Simulation summary

## alpha-cristobalite-like CO₂(001) surface, 7.1 Å film
DFT-HSE06 results
E_vac − E_CBM: 3.03 eV

## rhombohedral Bi₂Se₃ in R3̄m, nanosheet, 3 layers
PBE+D3(BJ) results
E_vac − E_CBM: 5.10 eV

## SiGe(0001) surface in P6₃/mmc, 6.4 Å film, hydrogen-capped
DFT-PBEsol results
E_vac − E_CBM: 3.35 eV

## zinc-blende ZnSe in F-43m, (110) surface, 16.2 Å film
LDA+U results
E_vac − E_CBM: 4.49 eV
experiment: electron affinity = 4.12 eV ((110) face, photoemission ionisation energy minus band gap)

## zinc-blende CdTe in F-43m, (110) surface, 11.3 Å film
HSE06@PBE results
E_vac − E_CBM: 3.50 eV
experiment: CdTe (cubic, F-43m): electron affinity = 4.28 eV

## InN in F-43m, (110) surface, 7.1 Å film
DFT-PBE results
E_vac − E_CBM: 4.64 eV
experiment: InN (P63mc): electron affinity = 5.8 eV

## HfTiO4 in P21212, (010) surface, 5.1 Å film
TPSS results
E_vac − E_CBM: 3.59 eV

## β-Si₃N₄(0001) surface in P6₃/m, 5.9 Å film
PBE0@PBE results
E_vac − E_CBM: 3.06 eV
experiment: Si3N4 (amorphous): electron affinity = 2.1 eV